## GeMoSi [P3212]
rev-vdW-DF2 results
remark: without LO-TO splitting
highest Γ-point phonon frequency: 342 1/cm

## Hg2Se3TeZn2 [P3m1]
DFT (PBEsol) results
Hill shear modulus: 18.15 GPa
isotropic Young's modulus in the Voigt–Reuss–Hill (VRH) scheme: 48.86 GPa
elastic modulus C11: 75.21 GPa
elastic modulus C12: 42.07 GPa
elastic modulus C13: 35.88 GPa
elastic modulus C33: 99.95 GPa

## half-Heusler ScAuSn [F-43m], at 8 GPa
AM05 results
V/N: 20.6 Å³/atom
measured: ScAuSn (F-43m) at ambient pressure: volume 22.04 Å³/atom (diffraction)

## alpha-elemental nitrogen [Pa-3], pressurized to 1.5 GPa
HSE06+D3 results
theoretical band-gap energy: 9.20 eV
measured: N2 (Pa-3): optical gap 8.5 eV (film, 6 K, VUV absorption)

## Ti2PdNiZn2In2 [P-4m2]
DFT (PBEsol) results
remark: without LO-TO splitting
highest Γ-point phonon frequency: 254 1/cm

## Al3Fe4Ge [P4/mmm]
hybrid DFT (HSE06) results
remark: doubtful: it relaxed to a cell whose proportions differ from the given one's by over 8%
total magnetic moment per atom: 0.65 μ_B/atom

## Al2AsGaP2 [I-4m2], +3% [110] uniaxial strain
mTASK results
theoretical band-gap energy: 2.60 eV

## cubic diamond (carbon), +2.4% [111] uniaxial strain
DD-r2SCANH results
theoretical direct band gap: 6.584 eV
measured: unstrained C (diamond, Fd-3m): smallest direct gap 7.3 eV

## full-Heusler GeRu2Ti, +5.4% shear deformation between [110] and [001]
LAK results
D(E) averaged from about 0.2 eV below to about 0.2 eV above EF: 0.024 states/eV per atom

## MgSe2Zn [Pmn21]
hybrid DFT (HSE06) results
theoretical band-gap energy: 2.89 eV

## CdHgMg2SSe3 [Amm2]
DFT (PBEsol) results
theoretical band-gap energy: 0.90 eV

## MgPb3Sn2Te6 [C2/m], pressurized to 4 GPa
DFT (PBEsol) results
V/N: 29.2 Å³/atom

## Hg3Pb2Te5 [I-4m2]
DFT (r2SCAN) results
heat of formation: -0.19 eV/atom

## NaPS2 [C2/c]
DFT (PBEsol) results
hole effective mass (harmonic mean over directions): 1.238 m₀

## HfTa2W3C6 [P4/mmm]
r2SCAN+D3(BJ)-ATM results
V/N: 10.8 Å³/atom

## AlN2Sc [R3m], +3% [0001] uniaxial strain
DFT (PBEsol) results
unit cell dimension a: 3.228 Å
lattice constant c: 16.69 Å
D_calc: 3.307 g cm⁻³
average nearest-neighbor distance: 1.966 Å
shortest N nearest-neighbour distance: 1.927 Å
distance from nitrogen to the furthest atom in its first coordination sphere: 2.172 Å